DFT results

We ran DFT-PBE on Ba2LaCu3O7 [Pmmm] (remark: doubtful) and found that its average DOS within approximately ±0.4 eV of the Fermi level is 0.359 states/eV per atom.

When Sc-site Hf (HfSc) (site 1 of 2) in ordered ScIn0.5Al0.5O3 [R3] (sublattice concentration 1/8) is calculated with TPSS (remark: doubtful), the total spin moment m_s of the cell is 0.481 Bohr magnetons and the maximum spin magnetic moment on a single atom is 0.148 Bohr magnetons.

We ran DFT-PBE on Cl substituting for Te in PtSTe [P3m1] (1 in 9) (remark: doubtful: it relaxed to a cell whose proportions differ from the given one's by over 8%) and found that its energy of substitution is 0.30 eV.

We ran PET-OMat-S (machine-learned potential) on CrW3 [Fm-3m] and found that its cell volume per atom is 15.1 Å³ per atom.

When a hafnium oxide(100) slab [P42/nmc] (t_film = 7.2 Å) is calculated with DFT-PBE, the electron affinity (EA) is 2.09 eV. As measured, HfO2 (phase not stated) has an electron affinity of 2.5 eV.

When a strontium disilicide(11-20) slab [R-3m] (t_film = 9.7 Å) is calculated with r2SCAN+D3(BJ) (remark: doubtful: it includes the strain energy of another functional's geometry), the surface energy γ is 1.10 J/m2.

When a (001)-cut slab of CoPt (thickness ≈ 9 Å, indexed as {10-10} in the underlying hexagonal cell) is calculated with DFT-PBE, the average DOS within approximately ±0.2 eV of the Fermi level is 1.255 states/eV per atom, the electron spin polarization in an energy window around E_F is -66.62 % and the maximum spin magnetic moment on a single atom is 1.963 Bohr magnetons.

When a face-centered cubic palladium(111) slab (t_film = 6.7 Å) is calculated with DFT-PBE, the surface energy γ is 1.40 J/m2. Measurements on Pd (fcc, Fm-3m) find a mean surface energy of 2.1 J/m².

When a PdPtTe2(001) slab [C2/m] (t_film = 20.3 Å) is calculated with PET-OMAD-S (machine-learned potential), the surface energy γ is 0.89 J/m2.

We ran DFT-HSE06 on a (001) film of Mg2ZnO3 (about 9 Å thick ({110} on the underlying cubic axes), with Cd for the outermost Mg) and found that its E_vac − E_VBM is 5.28 eV.

When a neutral missing In atom (VIn) (next to 1 As and 3 Sb) in In4BAs2Sb3 [Cm] (30-site supercell, all Δμ = 0 relative to the elemental phases) is calculated with DFT-PBE (remark: doubtful: it includes the strain energy of another functional's geometry), the energy of formation is 0.39 eV.

We ran DFT-PBEsol on Ge3Si [C2/m] and found that its calculated minimum direct band gap is 0.450 eV.

When Fe2Ni3 [Immm] is calculated with DFT (LDA), the net spin moment is 1.42 Bohr magnetons per atom. In the lab, Fe0.4Ni0.6 (alloy, Fm-3m) shows a saturation moment per atom of 1.5 μB (magnetisation).

We ran PET-MAD-S 1.6 (machine-learned potential) on a C49 hafnium disilicide(001) slab [Cmcm] (t_film = 5.5 Å) and found that its surface energy γ is 1.84 J/m2.

When ordered Sb2Se1.5Te1.5 [C2/m] is calculated with MACE-MPA-0 (machine-learned potential), the E_form is -0.21 eV/atom.

We ran HSE03 on an ordered PbS0.75Se0.25(11-20) slab [R-3m] (t_film = 10.5 Å) and found that its calculated minimum direct band gap is 0.335 eV.

We ran DFT-r2SCAN on ordered GaP0.375As0.375Sb0.25 [Pm] and found that its a-axis length is 6.983 Å, its b lattice parameter is 4.035 Å and its lattice parameter c is 13.38 Å.

When the (11-20) surface of TlInS2-III [P63/mmc] (7.7 Å film) is calculated with DFT (LDA) (remark: doubtful: it includes the strain energy of another functional's geometry), the surface energy γ is 0.53 J/m2.

When Si-site Ga (GaSi) (site 4 of 5) in TaSi5C6 [P3m1] (sublattice concentration 1/20) is calculated with DFT-PBE, the average DOS within approximately ±0.4 eV of the Fermi level is 0.178 states/eV per atom.

When the (100) surface of NiZnGa4 [C2/m] (13.3 Å film) is calculated with DFT-PBEsol, the work function is 4.34 eV.

We ran SevenNet-0 (machine-learned potential) on a neutral missing Y atom (VY) in YAl2Ge2 [P-3m1] (30-site supercell, all Δμ = 0 relative to the elemental phases) and found that its energy of formation is 2.20 eV.

We ran DFT-PBE on an ordered Al0.4In0.2Ga0.4P0.6As0.4(010) slab [Cm] (t_film = 4.0 Å) and found that its mean nearest-neighbor separation is 2.360 Å, its distance between the top and bottom atomic planes of the slab is 2.866 Å and its minimum atomic pair distance r_min is 2.306 Å.

We ran PET-MAD-S 1.6 (machine-learned potential) on Li2MgSnGe2 [R3m] and found that its bulk modulus K is 43 GPa.

When an ordered Si0.5Ge0.5C(100) slab [P-4m2] (4.7 Å layer with hydrogen surface passivation) is calculated with HSE06@PBE, the E_vac − E_VBM is 5.49 eV.